Computed values

crystal	symmetry	case	functional	remark	formation energy [eV/atom]	experiment
PdPtNi2Zn4	Pmmm	1 + 1 superlattice	DFT (r2SCAN)	-	-0.42	-
NiAs-type NiBi	P63/mmc	-	MACE-MPA-0 (machine-learned potential)	-	-0.04	formation enthalpy = -7.4 kJ/mol, or -0.03835 eV/atom (298.15 K, solution calorimetry in liquid Bi)
In4AlGaSb6	P3m1	2 + 2 superlattice	DFT (r2SCAN)	doubtful: it includes the strain energy of another functional's geometry	-0.21	-
InS	-	sheet	DFT (r2SCAN)	doubtful: it includes the strain energy of another functional's geometry	-0.70	-
tetragonal Mg4SSeTe2	P4mm, #99	-	MACE-MPA-0 (machine-learned potential)	-	-1.03	-
trigonal GaAlNAs	P3m1, #156	-	PET-OMat-S (machine-learned potential)	-	-0.26	-
HgGeO3	R-3c	-	DFT (PBE)	-	-0.86	-
MnP-type RhSi	-	-	DFT (PBEsol)	-	-0.89	RhSi (P213): formation enthalpy = -122.17 kJ/mol
hexagonal zirconium molybdenum tungsten nitride (Zr2MoWN4)	P-6m2, #187	3 + 3 superlattice	DFT (PBEsol)	doubtful: it includes the strain energy of another functional's geometry	-1.19	-
trigonal cobalt telluride (CoTe2)	P-3m1, #164	-	AM05	-	-0.10	CoTe2 (Pnnm): formation enthalpy = -19.5 kcal/mol (measured at 603-723 K, corrected to 298 K with estimated heat capacity change, emf cell)
rock-salt HfN	Fm-3m, #225	-	DFT-LDA	-	-2.19	formation enthalpy = -369.3 kJ/mol (298 K)
trigonal lead mercury selenide (PbHgSe2)	P3m1, #156	-	DFT (PBEsol)	-	-0.22	-
wurtzite InN	P63mc	-	DFT (PBE)	doubtful: it includes the strain energy of another functional's geometry	0.10	formation enthalpy = -4.2 kcal/mol, or -0.0911 eV/atom (298 K)
Ga2TeSe	-	freestanding sheet	r2SCAN+rVV10	doubtful: it includes the strain energy of another functional's geometry	-0.46	-
tetragonal yttrium tantalum niobium oxide (Y2TaNbO8)	P-4m2, #115	2 + 2 superlattice	MACE-MPA-0 (machine-learned potential)	-	-3.27	-
tetragonal cesium tin cadmium iodide (Cs2SnCdI6)	P4/m, #83	-	PET-OMat-S (machine-learned potential)	-	-1.08	-
tetragonal AlInB2Sb4	P-4m2, #115	2 + 2 superlattice	DFT (r2SCAN)	-	0.27	-
ZrSSe	-	freestanding sheet	optB88-vdW	doubtful: it includes the strain energy of another functional's geometry	-1.57	-
LiGaSe2	P-3m1	-	PET-OMAD-S+D3(BJ) (machine-learned potential)	-	-0.80	-
NbMoSSeTe2	P3m1	1 + 1 superlattice	DFT (r2SCAN)	doubtful: it includes the strain energy of another functional's geometry	-0.65	-
Cu2OSe	C2	-	MACE-MPA-0 (machine-learned potential)	doubtful	-0.34	-
rhombohedral Ga2NP	R3m, #160	-	DFT (PBEsol)	doubtful: it includes the strain energy of another functional's geometry	-0.24	-
trigonal ZrCrCN	P3m1, #156	-	DFT (PBE)	doubtful: it includes the strain energy of another functional's geometry	-0.41	-
tetragonal magnesium lanthanum oxide (MgLa2O4)	I4/mmm, #139	-	DFT (r2SCAN)	-	-3.51	-